Simulation summary

NbRh [P21/m] by PBEsol → average volume per atom 16 Å3/atom [measured: NbRh (P4/mmm): volume 15.38 Å³/atom (diffraction)]